intermetallic Ga2Al5 (R-3m) was studied in PBEsol, where its D(E) averaged from about 0.4 eV below to about 0.4 eV above EF equals 0.407 states/eV per atom. Within r²SCAN0, FeSbO4 (iron antimonate) (Cmmm) is found to have a calculated largest gap near EF of 4.327 eV, a calculated HOMO-LUMO energy gap ΔEHL of 4.327 eV and a maximum spin magnetic moment on a single atom of 4.325 μB. ilmenite-type zinc metastannate (R-3) was studied in PBE, where its calculated Eg equals 1.28 eV. In experiments on ZnSnO3 (R-3), the optical gap is 3.7 eV (at an unstated temperature, by optical absorption). Within PBE, the (110) surface of WGeSi (I4mm) (9.3 Å film) is found to have an average distance from each atom to its closest neighbor of 2.559 Å, a height difference between the highest and lowest nuclei in the film of 7.400 Å and a closest atom–atom distance of 2.507 Å. Within PBEsol, a neutral B vacancy in FeNiB (Ima2) (24-atom cell) is found to have a D(E) averaged from about 0.4 eV below to about 0.4 eV above EF of 0.832 states/eV per atom, a spin polarization P close to the Fermi level of -41.11 %, a total spin magnetic moment of the cell of 18.47 μB and a maximum spin magnetic moment on a single atom of 2.133 μB. GaAlAsSb (11-20) (P3m1) (8.3 Å thick layer) was studied in LAK, where its electron affinity equals 3.80 eV. SrPbSi2O6 (P4/mmm) was studied in PBEsol, where its crystal density equals 7.391 g cm⁻³, its average distance from each atom to its closest neighbor equals 1.995 Å, its a equals 5.214 Å, its unit cell dimension c equals 3.694 Å and its avg. distance from Si to its 6 NNs equals 1.845 Å. ScSn2SbSe5 (P3m1) was studied in rVV10, where its B0 equals 43 GPa.